First-principles data

## tetragonal CuGaSn (#107)
AM05 results
cell volume per atom: 17.9 Å^3/atom

## Ag3Cd3Sn2 (Pmm2)
GGA-PBEsol results
cell volume per atom: 20.7 Å^3/atom

## InGa3TeSe3 (P3m1)
r²SCAN+D3(BJ)-ATM results
cell volume per atom: 27.4 Å^3/atom

## orthorhombic ordered Zr0.125Ti0.875Si (#38)
PET-OMat-S (machine-learned potential) results
cell volume per atom: 15.3 Å^3/atom

## hexagonal WMoSe2Te2 (#187), -1.2% (0001) biaxial strain
PBE+D3(BJ) results
cell volume per atom: 21.4 Å^3/atom

## monoclinic Pt3CoGeSi3 (#6), at 16 gigapascals
MACE-MPA-0 (machine-learned potential) results
cell volume per atom: 13.8 Å^3/atom

## RuPdZn2 (Pmm2)
PET-MAD-S 1.6 (machine-learned potential) results
cell volume per atom: 13.9 Å^3/atom

## rhombohedral ZnGeN2 (zinc germanium nitride) (#160)
revPBE results
cell volume per atom: 12.2 Å^3/atom
expt.: ZnGeN2 (Pna21): volume = 11.40 Å³/atom (diffraction)

## orthorhombic TiVO4 (#26)
PET-OMat-S (machine-learned potential) results
cell volume per atom: 16.8 Å^3/atom

## InGa3Al2P2As4 (P1), -2% uniaxial strain along [100]
GGA-PBEsol results
cell volume per atom: 22.4 Å^3/atom

## In3AsSb2 (P3m1), +1% biaxial strain in the (0001) plane
GGA-PBEsol results
cell volume per atom: 32.9 Å^3/atom

## Tl4O3 (P21/m)
DFT-LDA results
cell volume per atom: 18.6 Å^3/atom

## rock-salt sodium fluoride (#225), -0.75% (111) biaxial strain
GGA-PBE results
cell volume per atom: 12.8 Å^3/atom
expt.: unstrained NaF (Fm-3m): volume = 12.44 Å³/atom (303 K, diffraction)

## monoclinic TiSiO4 (titanium orthosilicate) (#5)
MACE-MPA-0 (machine-learned potential) results
cell volume per atom: 18.4 Å^3/atom

## monoclinic ordered AlSe0.625S0.375 (#8)
PET-OMat-S+D3(BJ) (machine-learned potential) results
cell volume per atom: 23.4 Å^3/atom

## half-Heusler TiRuSb (#216)
rSCAN results
cell volume per atom: 19.1 Å^3/atom

## rhombohedral ordered PbSe0.5Te0.5 (#166)
PET-MAD-S 1.6 (machine-learned potential) results
cell volume per atom: 32.4 Å^3/atom

## GaAl2As3 (Imm2)
GFN1-xTB (tight binding) results
cell volume per atom: 22.4 Å^3/atom

## perovskite cesium cadmium fluoride, under uniaxial strain of -2% in the [110] direction
GGA-PBEsol results
cell volume per atom: 17.8 Å^3/atom

## rhombohedral Hf3V2N5 (#166), under uniaxial strain of +2% in the [0001] direction
MACE-MPA-0 (machine-learned potential) results
cell volume per atom: 10.6 Å^3/atom

## monoclinic InGa2Al3As6 (#6)
GGA-PBEsol results
cell volume per atom: 23.8 Å^3/atom

## L12 PdCu3 (Pm-3m), +2% biaxial strain in the (001) plane
r2SCAN meta-GGA results
cell volume per atom: 12.5 Å^3/atom
expt.: unstrained PdCu3 (Pm-3m): volume = 12.56 Å³/atom (diffraction)

## rhombohedral SrTi2ZrO6 (#155)
GGA-PBE results
cell volume per atom: 11.9 Å^3/atom

## trigonal ordered In0.5Al0.5N (#156)
PET-MAD-S 1.6 (machine-learned potential) results
cell volume per atom: 12.9 Å^3/atom